When ordered MgS$_{0.875}$Se$_{0.125}$ (space group P3m1) (+0.5% [1$\bar{1}$00] uniaxial strain) is calculated with HSE06@PBE, the calculated energy gap is 3.5 eV. When an ultrathin sheet of molybdenum trioxide (MoO$_{3}$) is calculated with GLLB-SC, the reciprocal of the direction-averaged inverse hole effective mass is 1.335 m0. We ran PBE+D3(BJ) on indium bismuthide (InBi) (space group P6$_{3}$/mmc) and found that its mean atomic volume is 30 Å³/atom. As measured, InBi (P4/nmm) has a volume of 29.88 Å³/atom (diffraction). We ran optB86b-vdW on ordered Ga$_{0.125}$Al$_{0.875}$ (space group P4/mmm) and found that its mean atomic volume is 17 Å³/atom. When ordered HgCl$_{0.5}$I$_{0.5}$ (space group I4mm) (+1% [110] uniaxial strain) is calculated with r²SCAN+D3(BJ), the mean atomic volume is 32 Å³/atom. When Mo$_{2}$CoS$_{4}$ (space group C2/m) is calculated with LDA, the density of states N(E) averaged over approximately E$_{F}$ ± 0.2 eV is 0.542 states/eV per atom. When FeCoNi$_{2}$ (space group Pmm2) is calculated with PBE, the density of states N(E) averaged over approximately E$_{F}$ ± 0.2 eV is 0.747 states/eV per atom, the electron spin polarization in an energy window around E$_{F}$ is -59.39 % and the largest atomic spin magnetic moment is 2.866 μ_B. We ran PBE+U on Ca2Mn3O5 (space group Cmmm) and found that its cell length a is 4.089 Å, its b-axis length is 20.26 Å and its unit-cell edge length c is 3.270 Å.